DFT results

compound & space group & system & method & remark & result & experimental value \\
\hline
Cu4TlS3 & #123 & - & optB86b-vdW & - & density of states within about 0.4 eV of the Fermi energy 0.488 states/eV per atom & - \\
Zr2TaMoC4 & #1 & substitutional niobium on the tantalum site (Nb(Ta)), 1 in 4 & LDA & doubtful: it includes the strain energy of another functional's geometry & substitutional energy 0.2 eV & - \\
PoI4 & #15 & substitutional titanium on the polonium site (Ti(Po)), 1 in 8 & LDA & - & theoretical width of the largest electronic gap close to EF 1.005 eV; theoretical ε(lowest unoccupied) − ε(highest occupied) 1.005 eV & - \\
TiCuAl & #107 & substitutional zinc on the copper site (Zn(Cu)), 1 in 9 & r²SCAN+rVV10 & - & substitutional energy 0.1 eV & - \\
TlSe-type TlInTe2 & #140 & (101) surface, 10.8 Å film & rSCAN & doubtful: it includes the strain energy of another functional's geometry & surface energy per unit area 0.4 J m-2 & - \\
Ni3Fe & #166 & - & PBEsol & - & mean atomic volume 11 Å³/atom & Ni3Fe (Pm-3m): volume = 11.14 Å³/atom (diffraction) \\
Ba7BiSb2O2 & #139 & neutral interstitial hydrogen (H(i)), 24-atom cell & r2SCAN & - & maximum host-atom displacement Δr_max 0.328 Å & - \\
Ag2Cu4Al & R3m & (11-20) surface, 6.8 Å film & mBEEF & - & work function 4.3 eV & - \\
Tl2SnF2Br2Cl2 & #12 & - & r²SCAN+rVV10 & - & enthalpy of formation -1.6 eV/atom & - \\
Ti3In & #225 & neutral indium-on-titanium antisite defect (In(Ti)) (next to 4 In and 4 Ti), 32-atom cell, Ti-rich & r2SCAN & - & E_form 1.0 eV & - \\
ZnPS3 & - & neutral vacancy on the sulfur sublattice (V(S)) (site 2 of 3) in a sheet, 30-atom cell & HISS & doubtful & conduction band minimum below the vacuum level 3.4 eV & - \\
Mg3Mn2SnBr18 & P-1 & - & r2SCAN & - & reciprocal of the direction-averaged inverse hole effective mass 0.763 mₑ; largest atomic spin magnetic moment 3.342 μB; E_mix (ref. MgSnBr6 and MgMnBr6, both R-3) 4.170 meV per atom & - \\
LaBr3 & - & (0001)-oriented film, about 11 Å thick & PBEsol & - & cell length a 7.925 Å; mean NN distance 2.984 Å; thickness between the outermost atoms 9.338 Å & - \\
ordered Hg0.25Zn0.75Se & #156 & (11-20) surface, 8.1 Å film & HSE06 & - & surface energy per unit area 0.2 J m-2 & - \\
Co6Al5Ge & #65 & (010) surface, 12.0 Å film & BEEF-vdW & - & work function 5.0 eV & - \\
CaTl3 & Pm-3m & (111) surface, 22.0 Å film & r²SCAN+SOC & - & theoretical band gap Eg 0.0 eV & bulk CaTl3 (Pm-3m): band gap = 0 eV (a metal, no gap) \\
hexagonal Y2O3 & #164 & substitutional selenium on the oxygen site (Se(O)) (6-fold site), 1 in 27 & PBEsol & - & theoretical width of the largest electronic gap close to EF 3.445 eV; theoretical ε(lowest unoccupied) − ε(highest occupied) 3.445 eV & undoped Y2O3 (Ia-3): band gap = 5.6 eV (approximate) \\
Sb4O2S2TeSe & #8 & - & SevenNet-0+D3(BJ) (machine-learned potential) & - & enthalpy of formation -0.6 eV/atom & - \\
Mg3HgSSe3 & Pm & - & PBEsol & - & average distance from Mg to its 4 nearest neighbors 2.545 Å & - \\
Fe5Co6Si & #71 & (001) surface, 17.7 Å film & PBEsol & - & surface energy per unit area 2.7 J m-2 & - \\
Ti3Rh & #63 & (001) surface, 17.5 Å film & vdW-DF3-opt1 & - & work function 4.4 eV & - \\
Sc2TeSe & P63/mmc & (11-20) surface, 9.7 Å film & LDA & - & density of states within about 0.4 eV of the Fermi energy 0.745 states/eV per atom & - \\
Hf2ZrTaS8 & #10 & - & r²SCAN+D3(BJ) & - & cell length a 6.190 Å; length of lattice vector b 3.561 Å; cell parameter along the c axis 11.76 Å & - \\
La7Pt28Al19Sn2 & #1 & close pair & PET-OMat-S (machine-learned potential) & - & pair binding energy (negative = bound) -1.286 eV & - \\
Sr2Ag & #12 & (001) surface, 22.5 Å film & HSE06 & - & theoretical band gap Eg 0.0 eV & - \\
Ta4C2Se3S & #6 & - & rVV10 & - & density of states within about 0.4 eV of the Fermi energy 0.239 states/eV per atom; E_mix (ref. Ta2CS2 and Ta2CSe2, both R-3m) -0.056 meV per atom & - \\
TiWRu3Ni3 & #115 & - & PBEsol & - & mean atomic volume 13 Å³/atom & - \\
NiZnAs & #216 & substitutional magnesium on the zinc site (Mg(Zn)), 1 in 8 & MS-PBEl & doubtful: it includes the strain energy of another functional's geometry & substitutional energy -0.4 eV & - \\
Mg3BN3 & #194 & substitutional zinc on the magnesium site (Zn(Mg)) (4-fold site), 4.17% Zn & RS-DDH & - & theoretical width of the largest electronic gap close to EF 3.334 eV; theoretical ε(lowest unoccupied) − ε(highest occupied) 3.334 eV & - \\
BaAgTeF & #129 & substitutional manganese on the silver site (Mn(Ag)), 1 in 8 & DD-RSH-CAM & doubtful: the moment doesn't fit the electron count, so bands are partly filled on this k-mesh & theoretical width of the largest electronic gap close to EF 2.532 eV; theoretical ε(lowest unoccupied) − ε(highest occupied) 0.000 eV; total magnetic moment per cell 4.25 μB; largest atomic spin magnetic moment 4.607 μB & - \\
MgAg6Al & #187 & neutral interstitial nitrogen (N(i)), 24-atom cell & HSE06 & - & density of states within about 0.4 eV of the Fermi energy 0.232 states/eV per atom & - \\
InAlAsSb & #31 & (100) surface, 15.1 Å film & HSE06 & - & theoretical minimum direct band gap 1.623 eV & - \\